Simulation summary

rigid-ion Morse (force field) predicts that zinc metasilicate (R32, No. 155) (remark: without LO-TO splitting) has a highest phonon wavenumber at q = 0 (without LO–TO splitting) of 920 cm⁻¹. PET-OMAD-S (machine-learned potential) predicts that dhcp Al (P63/mmc) (remark: without LO-TO splitting) has a highest phonon wavenumber at q = 0 (without LO–TO splitting) of 315 cm⁻¹. PBEsol predicts that β-mercury sulfide (remark: without LO-TO splitting) has a highest phonon wavenumber at q = 0 (without LO–TO splitting) of 176 cm⁻¹. Measurements on HgS (F-43m) find a highest zone-centre phonon of 177 cm⁻¹ (film, optical spectra). PBEsol predicts that TiO2 (P42/nmc) (on the lattice of HfO2) (remark: without LO-TO splitting) has a highest phonon wavenumber at q = 0 (without LO–TO splitting) of 577 cm⁻¹. When unstrained TiO2 (P42/mnm) is measured, the highest zone-centre phonon is 828 cm⁻¹ (300 K, polarised Raman).